Calculated properties

## TiWMoCo (space group Imm2), +1% [010] uniaxial strain, lateral dimensions fixed
EAM (force field) results
elastic strain energy: 1.480 meV per atom
stress along the uniaxial loading direction (positive for tension): 3.079 GPa

## zinc-blende cadmium sulfide (space group F-43m), uniaxial [110] strain of +3%
PET-OMat-S (machine-learned potential) results
elastic strain energy: 3.660 meV per atom
stress along the uniaxial loading direction (positive for tension): 1.485 GPa

## Ag4SO5 (space group I4/m)
HSE06 results
calculated band gap: 0.00 eV

## HgZn4S3Se2 (space group Imm2), +2.4% biaxial strain parallel to (100)
r²SCAN results
cell volume per atom: 22.7 A^3/atom

## RhRu7 (space group Fm-3m)
revTPSS results
electronic density of states near the Fermi level (within about 0.2 eV): 0.985 states/eV per atom

## LiAgPb2S3 (space group Cm)
rVV10 results
electron effective mass: 0.25 m_0

## SnPtS2Se2 (space group Pm)
SG4 results
harmonic average of the effective mass of holes over crystal directions: 0.609 m_0

## V3Ru2 (space group C2/c), cell parameters taken from V3Co2
r²SCAN results
electronic density of states near the Fermi level (within about 0.4 eV): 0.903 states/eV per atom

## VNi2Ga (space group P21/m)
r²SCAN results
heat of formation: -0.27 eV atom⁻¹

## L12 titanium trialuminide, uniaxial [110] strain of -2%
mBEEF results
electronic density of states near the Fermi level (within about 0.2 eV): 0.539 states/eV per atom
⟨vF⟩: 5.368 10⁵ m/s
elastic strain energy: 5.493 meV per atom
stress along the uniaxial loading direction (positive for tension): -4.206 GPa

## Ti2Br5I (space group Amm2)
PBEsol+DMFT results
largest lasting magnetic moment of any d shell in the paramagnetic regime: 0.598 Bohr magnetons
largest unscreened (instantaneous) d-shell local moment: 1.482 Bohr magnetons
quasiparticle mass renormalisation: 1.697

## HfTiFe4 (space group P-3m1)
PBEsol results
heat of formation: -0.34 eV atom⁻¹

## Zr6FeSb2 (space group P-62m)
r²SCAN+rVV10 results
electronic density of states near the Fermi level (within about 0.2 eV): 0.957 states/eV per atom

## Cu2CdSiO2Te2 (space group C2)
r²SCAN results
electron effective mass: 0.16 m_0

## HgPbTe2 (space group P-4m2)
LDA results
remark: without LO-TO splitting
highest-frequency Γ mode without LO–TO splitting: 139 cm-1

## CoCuNi4Al8 (space group P2/m)
MACE-MPA-0 (machine-learned potential) results
lowest optical phonon frequency at Γ (imaginary shown as negative): 118.3 cm-1

## Cu7Co (space group I4/mmm)
PET-OMat-S (machine-learned potential) results
GH: 53.03 GPa
Hill-averaged Young's modulus: 142.0 GPa
highest zone-center phonon frequency of the computed cell: 260.1 cm-1
isotropic Poisson ratio (VRH): 0.339
longitudinal acoustic velocity (polycrystalline average): 4.929 km s⁻¹
isotropic aggregate VS: 2.432 km s⁻¹

## SrZn3Ga (space group I4mm), -0.75% biaxial strain parallel to (110)
r²SCAN results
unit cell dimension a: 4.350 Å
unit-cell edge length c: 10.53 Å
ρ: 5.895 g cm⁻³
average nearest-neighbor distance: 2.707 Å
minimum distance from Ga to its nearest neighbors: 2.553 Å
maximum distance from Ga to its first-shell neighbors: 2.560 Å

## MnRuSi2 (space group P2_1)
PBEsol results
cell volume per atom: 12.0 A^3/atom

## scandium phosphide (space group P6_3/mmc)
HSE06 results
cell volume per atom: 19.3 A^3/atom
observed: ScP (Fm-3m): volume 18.74 Å³/atom (diffraction)

## VSnSe4 (space group C2/m)
rev-vdW-DF2 results
cell volume per atom: 23.0 A^3/atom

## Ni2CuSe6 (space group C2/m), uniaxial [010] strain of +1%
PBEsol+DMFT results
largest lasting magnetic moment of any d shell in the paramagnetic regime: 0.053 Bohr magnetons
largest unscreened (instantaneous) d-shell local moment: 1.076 Bohr magnetons
quasiparticle mass renormalisation: 1.077

## ErIrSi3 (space group I4mm), uniaxial [001] strain of -1.6%
SevenNet-l3i5 (machine-learned potential) results
cell volume per atom: 17.1 A^3/atom

## W2MoS4Te2 (space group Cm)
optB88-vdW results
remark: doubtful: it includes the strain energy of another functional's geometry
heat of formation: -0.68 eV atom⁻¹

## Cu2SnP2 (space group I-42d)
PBEsol results
calculated band gap: 0.00 eV

## TlGaSTe (space group P3m1)
rev-vdW-DF2 results
heat of formation: -0.23 eV atom⁻¹

## Nb2VSe4Te2 (space group P3m1)
rev-vdW-DF2 results
cell volume per atom: 23.6 A^3/atom

## CdPt4PdSb (space group P4/mmm)
r²SCAN results
heat of formation: -0.34 eV atom⁻¹

## zinc germanium phosphide (space group Aem2)
PET-OMat-S (machine-learned potential) results
cell volume per atom: 20.6 A^3/atom
observed: ZnGeP2 (I-42d): volume 20.05 Å³/atom (diffraction)

## hcp copper, (0001) in-plane biaxial strain of +4.5%, no out-of-plane cell relaxation
r²SCAN results
remark: without LO-TO splitting
highest-frequency Γ mode without LO–TO splitting: 217 cm-1

## Hf3Te2 (space group I4/mmm), uniaxial [100] strain of +1.5%
vdW-DF2 results
electronic density of states near the Fermi level (within about 0.2 eV): 0.647 states/eV per atom
elastic strain energy: 1.586 meV per atom
stress along the uniaxial loading direction (positive for tension): 1.218 GPa

## Y4TiP5 (space group I4/m)
vdW-DF2 results
calculated band gap: 0.00 eV